{"formula": "In5NP3As", "sg": "Imm2", "xc": "PET-OMat-S (machine-learned potential)", "volume [Å^3/atom]": 24.6}
{"formula": "Be2SeSO2", "sg": "R3m", "xc": "AM05", "volume [Å^3/atom]": 11.9}
{"formula": "HfZr3Si4", "sg": "Pm", "xc": "rev-vdW-DF2", "volume [Å^3/atom]": 17.4}
{"formula": "NiFe", "sg": "Cm", "case": "+1% isotropic strain within the (001) plane", "experiment": "unstrained NiFe (P4/mmm): volume 11.49 Å³/atom (diffraction)", "xc": "PET-OMat-S (machine-learned potential)", "volume [Å^3/atom]": 11.3}
{"formula": "SiGe9", "sg": "Imm2", "xc": "DFT (LDA)", "volume [Å^3/atom]": 22.5}
{"formula": "Mo6PbSn", "sg": "Pm-3", "xc": "PET-OMAD-S (machine-learned potential)", "volume [Å^3/atom]": 16.5}
{"formula": "Rb5Cl3Br2", "sg": "Immm", "xc": "optB88-vdW", "volume [Å^3/atom]": 37.8}
{"formula": "β-Ti", "experiment": "volume 17.68 Å³/atom (298 K, diffraction)", "xc": "DFT-PBE", "volume [Å^3/atom]": 17.3}
{"formula": "Na3LiZn2S4", "sg": "Imm2", "case": "pressure: 5 GPa", "xc": "CHGNet 0.3.0+D3(BJ) (machine-learned potential)", "volume [Å^3/atom]": 16.9}
{"formula": "Cu", "case": "+1.6% isotropic strain within the (001) plane", "experiment": "unstrained Cu (Fm-3m): volume 11.81 Å³/atom (diffraction)", "xc": "DFT-PBEsol", "volume [Å^3/atom]": 11.4}
{"formula": "Zn2As3I", "sg": "C2/c", "xc": "DFT-PBE", "volume [Å^3/atom]": 24.3}
{"formula": "InGa3O6", "sg": "Cm", "case": "-0.8% isotropic strain within the (100) plane", "xc": "DFT-PBEsol", "volume [Å^3/atom]": 11.5}
{"formula": "Pd", "case": "pressure: 3 GPa", "experiment": "Pd (Fm-3m) at ambient pressure: volume 14.71 Å³/atom (diffraction)", "xc": "GFN1-xTB (tight binding)", "volume [Å^3/atom]": 15.5}
{"formula": "ThAu2", "sg": "P6/mmm", "experiment": "volume 22.06 Å³/atom (diffraction)", "xc": "DFT-PBEsol", "volume [Å^3/atom]": 21.9}
{"formula": "HgAgO", "sg": "F-43m", "xc": "DFT-PBEsol", "volume [Å^3/atom]": 16.3}
{"formula": "alpha′-Ag3In", "sg": "Pm-3m", "experiment": "volume 17.79 Å³/atom (diffraction)", "xc": "DFT-PBE", "volume [Å^3/atom]": 18.9}
{"formula": "CoNi3Ge2Si2", "sg": "Pmm2", "case": "uniaxial [010] strain of -2.4%", "xc": "DFT-r2SCAN", "volume [Å^3/atom]": 12.0}
{"formula": "GaSe", "sg": "P63/mmc", "case": "starting from the NiAs-type structure", "experiment": "GaSe (P-6m2): volume 24.14 Å³/atom (diffraction)", "xc": "DFT (LDA)", "volume [Å^3/atom]": 19.7}
{"formula": "15R-ZnS", "experiment": "volume 19.85 Å³/atom (15-layer polytype, diffraction)", "xc": "Stillinger-Weber (force field)", "volume [Å^3/atom]": 19.7}
{"formula": "omega-Nb", "experiment": "Nb (Im-3m): volume 18.07 Å³/atom (diffraction)", "xc": "rev-vdW-DF2", "volume [Å^3/atom]": 18.4}
{"formula": "GeSi7", "sg": "Pm", "xc": "GFN1-xTB (tight binding)", "volume [Å^3/atom]": 22.3}
{"formula": "PbSi4C5", "sg": "I-4m2", "xc": "DFT-PBEsol", "volume [Å^3/atom]": 11.6}
{"formula": "LiNaClBr", "sg": "R3m", "case": "+3% isotropic strain within the (0001) plane", "xc": "DFT-PBEsol", "volume [Å^3/atom]": 21.7}
{"formula": "CuAlTe2", "sg": "Amm2", "xc": "rev-vdW-DF2", "volume [Å^3/atom]": 25.2}